Simulation summary

Calculations on monoclinic ZrHfO4 (001) (#13) (7.9 Å film) with DFT-PBEsol yield a surface energy γ of 1.28 J/m2.

With DFT-r2SCAN, we obtain for rhombohedral In2Al3As5 (#160) a calculated max. energy gap near EF of 1.107 eV and a calculated E_LUMO − E_HOMO of 1.107 eV.

With DFT-r2SCAN, we obtain for the (11-20) surface of AlB2-type CrB2 (P6/mmm) (4.4 Å film) (remark: doubtful) a work function of 5.70 eV. Experiment gives CrB2 (P6/mmm) a work function of 3.18 eV (extrapolated to 0 K from linear high-temperature dependence).

With HSE06@PBE, we obtain for an isolated sheet of hexagonal molybdenum ditelluride (2 layers) a calculated band gap of 1.38 eV. Measurements on MoTe2 (P63/mmc) find an optical gap of 1.1 eV (nanostructure, 1 layer, absorption spectrum).

Calculations on a neutral gallium vacancy (V_Ga) in rhombohedral In3GaP4 (#160) (32-atom cell) with DFT-r2SCAN (remark: doubtful: the moment doesn't fit the electron count, so bands are partly filled on this k-mesh) yield a total spin magnetic moment of the cell of 1.318 Bohr magnetons and a largest local magnetic moment (spin contribution) of 0.200 Bohr magnetons.

With DFT-PBE, we obtain for fct CoPt (110) (9.4 Å film) a work function of 4.92 eV.

Calculations on trigonal MgCdSSe (#156) with DFT-PBE yield a V/N of 26.4 Å³ per atom.

Calculations on tetragonal lead tetrafluoride (PbF4) (#139) with PBE+D3(BJ) yield a conduction-band effective mass of 0.75 m_e.